Simulation summary

Task: estimate the PET-MAD-S 1.6 (machine-learned potential) result for Sr2Ag2AsBi (P-6m2).
Answer: mean atomic volume 27.5 Å3/atom

Experiment gives HfO2 (P21/c) a highest zone-centre phonon of 773 cm⁻¹ (Raman scattering).
Task: estimate the PBEsol result for c-HfO2 (remark: without LO-TO splitting).
Answer: top zone-centre optical mode 586 cm^-1